{"formula": "CoNiInSb(100) surface", "sg": "P21, monoclinic", "case": "4.9 Å slab", "xc": "HSE06", "theoretical bandgap [eV]": 0.00}
{"formula": "RuSbAs(010) surface", "sg": "P21/c, monoclinic", "case": "12.8 Å slab", "xc": "HSE06", "electron affinity [eV]": 4.63}
{"formula": "RuFe2Al3", "sg": "P4/mmm, tetragonal", "case": "neutral Ru_Al (8-fold site), calculated in a cell of 24 atoms", "xc": "r2SCAN", "mean radial displacement of the defect's first coordination shell (positive outward) [Å]": 0.031, "largest displacement of a host atom [Å]": 0.032}
{"formula": "SrSc4Zn5", "case": "(110) film, about 7 Å thick (on the ordered crystal's own axes), with Ca for the outermost Sr", "xc": "HSE06", "theoretical bandgap [eV]": 0.00}
{"formula": "Tl3In2I5", "sg": "C2/m, monoclinic", "xc": "PET-OMat-S (machine-learned potential)", "incompressibility [GPa]": 14}
{"formula": "Rh3In4(0001) surface", "sg": "R-3m, rhombohedral", "case": "7.2 Å slab", "xc": "HSE06", "density of states N(E) averaged over approximately E_F ± 0.2 eV [states/eV per atom]": 0.496}
{"formula": "TiV7", "sg": "R-3m", "case": "neutral V-on-Ti antisite, 32-atom cell, Ti-rich", "xc": "HSE06", "remark": "doubtful: it includes the strain energy of another functional's geometry", "defect formation energy [eV]": -0.44}
{"formula": "CoPt4Ni3Si8", "sg": "Pm, monoclinic", "case": "Zn_Pt (site 1 of 4), sublattice concentration 1/8", "xc": "r2SCAN", "ΔE_sub [eV]": 2.48}
{"formula": "Sc4Pt2AuAg", "sg": "R-3m, rhombohedral", "xc": "r2SCAN", "density of states N(E) averaged over approximately E_F ± 0.4 eV [states/eV per atom]": 0.658}
{"formula": "Sn2GeTe4", "sg": "C2/m, monoclinic", "xc": "PBEsol", "mean Te–neighbor distance (4 nearest neighbors) [Å]": 2.993}
{"formula": "SrRh2SiGe", "sg": "I4mm, tetragonal", "case": "neutral V_Si, supercell size: 25 atoms, reference: pure elements", "xc": "AM05", "remark": "doubtful: it includes the strain energy of another functional's geometry", "defect formation energy [eV]": 3.56}
{"formula": "AuAl8(001) surface", "sg": "I4/mmm, tetragonal", "case": "4.0 Å slab", "xc": "HSE06", "theoretical bandgap [eV]": 0.00}
{"formula": "Ni2AlP(001) surface", "sg": "P21/c, monoclinic", "case": "7.8 Å slab", "xc": "LDA", "remark": "doubtful: it includes the strain energy of another functional's geometry", "γ_surf [J/m²]": 2.35}
{"formula": "rock-salt PuSe", "xc": "rVV10", "atomic volume [A^3/atom]": 26.3, "expt.": "volume 24.05 Å³/atom (diffraction)"}
{"formula": "Sc3FeC4(010) surface", "sg": "Immm, orthorhombic", "case": "10.8 Å slab", "xc": "HSE06", "remark": "doubtful", "electron work function [eV]": 4.00}
{"formula": "Zr6SnBi2(10-10) surface", "sg": "P-62m, hexagonal", "case": "20.0 Å slab", "xc": "SOGGA", "electron work function [eV]": 3.64}
{"formula": "LaPtPdIn", "sg": "P-6m2", "case": "(11-20) surface, 11.5 Å film", "xc": "PET-MAD-S 1.6 (machine-learned potential)", "γ_surf [J/m²]": 1.10}
{"formula": "Ti3Sn12S15PSe14", "sg": "P31m, trigonal", "xc": "r2SCAN+D3(BJ)", "unit-cell edge length a [Å]": 6.391, "lattice parameter c [Å]": 30.00}
{"formula": "ZrS2Br2", "sg": "P-1", "case": "sheet, 4 layers", "xc": "r2SCAN+D3(BJ)", "energy of cleavage [J/m²]": 0.24}
{"formula": "AgInZrTe3", "sg": "P-1, triclinic", "case": "S_Te (3-fold site), sublattice concentration 1/18", "xc": "PBEsol", "ΔE_sub [eV]": -0.63}
{"formula": "Ti3GaO6", "sg": "R3, rhombohedral", "xc": "rMS-RPBEl", "remark": "doubtful: it includes the strain energy of another functional's geometry", "formation energy per atom [eV atom⁻¹]": -2.43}
{"formula": "K4Au7Ge2", "sg": "R-3m, rhombohedral", "xc": "r2SCAN", "density of states N(E) averaged over approximately E_F ± 0.4 eV [states/eV per atom]": 0.232}
{"formula": "AgCu2PS4", "sg": "Pmn21", "case": "Pd substituting for Cu, 12.5% Pd", "xc": "r2SCAN+D3(BJ)", "remark": "doubtful: the cells may differ in a second way, such as a distortion that only some of them made, so their differences needn't come from the stated change", "theoretical occupied-unoccupied gap [eV]": 0.000}
{"formula": "Ti2MoNi(110) surface", "sg": "P4/mmm, tetragonal", "case": "4.4 Å slab", "xc": "EAM (force field)", "γ_surf [J/m²]": 1.70}